{"formula": "TaSe3", "sg": "P21/m, no. 11", "lab value": "band gap = 0 eV (a metal, no gap)", "xc": "r²SCAN+rVV10", "computed band gap [eV]": 0.0}
{"formula": "AuCu3-type YIn3(111)", "sg": "Pm-3m, no. 221", "xc": "DFT (r2SCAN)", "work function [eV]": 4.0}
{"formula": "BeGa2S4(100)", "sg": "I-4, no. 82", "xc": "DFT (PBEsol)", "ionization potential [eV]": 6.2}
{"formula": "Sr8Ca15YSb16", "sg": "Cm, no. 8", "xc": "HSEsol", "computed band gap [eV]": 0.0}
{"formula": "BaMg2Bi2", "sg": "P-3m1, no. 164", "lab value": "density = 5.95 g/cm³ (Al2CaSi2 type, X-ray density)", "xc": "r²SCANh", "computed least direct gap [eV]": 1.42, "computed band gap with spin-orbit coupling [eV]": 0.81, "density [g/cm³]": 5.87, "energy above competing phases [meV/atom]": -105}
{"formula": "TaWN(001)", "sg": "P4/nmm, no. 129", "xc": "DFT (r2SCAN)", "work function [eV]": 2.6}
{"formula": "LiTb2Pd5(110)", "sg": "I4/mmm, no. 139", "xc": "DFT (r2SCAN)", "surface energy [J/m²]": 1.4}
{"formula": "SnSbTe3", "sg": "R-3, no. 148", "xc": "r²SCAN+rVV10", "density [g/cm³]": 5.95, "energy above competing phases [meV/atom]": 58, "cohesive energy [eV/atom]": 2.85}
{"formula": "melilite-type Sr2MnSi2O7(001)", "xc": "DFT (r2SCAN)", "surface energy [J/m²]": 1.1}
{"formula": "Ca2Ir", "sg": "Fm-3m, no. 225", "xc": "DFT (r2SCAN)", "net magnetic moment [μB per atom]": 0.0}
{"formula": "In3GeO6", "sg": "R-3, no. 148", "xc": "DFT (r2SCAN)", "shear modulus [GPa]": 59, "Young's modulus [GPa]": 158}
{"formula": "InBi", "sg": "P4/nmm", "case": "(001) surface", "xc": "r²SCAN+rVV10", "surface energy [J/m²]": 0.3}
{"formula": "ScSbO4", "sg": "Cmmm, no. 65", "xc": "TASK", "computed excess of the least direct gap over the band gap in TASK [eV]": 0.00}
{"formula": "InAsO3", "sg": "R-3", "xc": "HSE06+D3", "computed band gap [eV]": 4.1}
{"formula": "SrCaCdP2", "sg": "Cmc21, no. 36", "case": "no spin", "xc": "DFT (r2SCAN)", "computed band gap [eV]": 1.5}
{"formula": "Mg2GeO4", "sg": "Fd-3m, no. 227", "case": "vacancy on the O sublattice", "xc": "the study of a defect (r²SCAN, against HSE06's band edges)", "mid-gap formation energy of an O vacancy at the oxygen-poor limit [eV]": 1.89}
{"formula": "chalcopyrite CdGeP2", "xc": "derived from a search for surface states (r²SCAN)", "remark": "may differ on a face or cut of like energy", "share of the crystal's semilocal gap that the face keeps [%]": 75}
{"formula": "CsCl-type MgO", "lab value": "MgO (Fm-3m): cohesive energy = 998.5 kJ/mol, or 5.174 eV per atom (standard enthalpy of atomization); MgO (periclase, Fm-3m): density = 3.56 g/cm³", "xc": "r²SCAN+rVV10", "density [g/cm³]": 3.73, "energy above competing phases [meV/atom]": 806, "cohesive energy [eV/atom]": 4.55}
{"formula": "SrPbBi2TiNb2O12", "sg": "I4mm, no. 107", "xc": "DD-r²SCANH with spin-orbit coupling", "excess of the least direct gap over the band gap by DD-r2SCANH [eV]": 0.78}
{"formula": "Sr3Co2O6", "sg": "R-3c, no. 167", "lab value": "saturation moment per atom = 0.4091 μB (powder, in a saturating field, SQUID magnetometry)", "xc": "DFT (r2SCAN)", "remark": "the magnetic order is undecided", "net magnetic moment [μB per atom]": 0.0}
{"formula": "Mn2Co3Ge", "sg": "P-3m1, no. 164", "xc": "DFT (r2SCAN)", "net magnetic moment [μB per atom]": 1.5}
{"formula": "monazite-type YPO4", "xc": "DFT (r2SCAN)", "formation energy [eV per atom]": -3.3}
{"formula": "CaSb2Te4", "sg": "R-3m, no. 166", "xc": "hybrid DFT (HSE06)", "computed band gap [eV]": 0.9}
{"formula": "Sr8Hf7TiN16(12-1)", "sg": "C2/m, no. 12", "xc": "DFT (r2SCAN)", "ionization potential [eV]": 2.9}
{"formula": "Cu2ZnSiTe2S2(001)", "sg": "C2, no. 5", "xc": "DFT (r2SCAN)", "surface energy [J/m²]": 0.4}
{"formula": "KInTe2", "sg": "I4/mcm, no. 140", "lab value": "volume = 33.53 Å³/atom (diffraction)", "xc": "HSE06+D3", "volume [Å³ per atom]": 32}
{"formula": "Y6GaTe2S3", "sg": "C2/m, no. 12", "case": "neutral vacancy on the Ga sublattice, Ga-rich", "xc": "r²SCAN+rVV10", "formation energy [eV]": 2.3}
{"formula": "SrCdO2", "sg": "Pnma", "xc": "DFT (r2SCAN)", "bulk modulus [GPa]": 105}
{"formula": "CsNi2In9", "sg": "P6/mmm", "xc": "r²SCAN+rVV10", "bulk modulus [GPa]": 55}
{"formula": "monoclinic GeP", "lab value": "formation enthalpy = -21 kJ/mol, or -0.109 eV/atom (298.15 K)", "xc": "DFT (r2SCAN)", "formation energy [eV per atom]": 0.0}
{"formula": "Hf2CuN(010)", "sg": "Cmcm, no. 63", "xc": "DFT (r2SCAN)", "work function [eV]": 4.7}
{"formula": "Ta5W4", "sg": "I4/mmm", "xc": "DFT (r2SCAN)", "density [g/cm³]": 17.87, "energy above competing phases [meV/atom]": 8, "cohesive energy [eV/atom]": 8.05, "states at Fermi level [per eV per atom]": 0.83}